DFT results

[PET-OMat-S (machine-learned potential)] TiRuO3 [R3c]: volume = 10.4 Å³ per atom
[PBEsol] Al2In2NPAs2 [Aem2]: volume = 21.1 Å³ per atom
[PBEsol] Ag3Ba2SrAsSb2 [Amm2]: volume = 27.1 Å³ per atom
[PBEsol] NbAu6Ag [C2/m], uniaxial [001] strain of -3.6%: volume = 17.0 Å³ per atom
[PET-OMat-S (machine-learned potential)] Ni4PdAgIn6 [P2/m]: volume = 19.1 Å³ per atom
[r2SCAN] In5GaP3Sb3 [Pmm2]: volume = 29.2 Å³ per atom
[PBEsol] AgHgCdSiS4 [I-4]: volume = 23.2 Å³ per atom
[SevenNet-l3i5 (machine-learned potential)] CrTaF6 [P4/mmm], P4/mmm configuration, 67% heteroatomic pairs: volume = 18.9 Å³ per atom
[HSE06] Mg3Hg2SeTe4 [R3m]: volume = 32.9 Å³ per atom
[HSE06] ordered K0.2Na0.8Br [Immm]: volume = 29.0 Å³ per atom
[vdW-DF-C09] C10HgMn2O10 [P-1]: volume = 13.9 Å³ per atom; vs measured: volume = 16.19 Å³/atom (diffraction)
[PET-MAD-S 1.6 (machine-learned potential)] InGa3N3Sb [P3m1]: volume = 16.6 Å³ per atom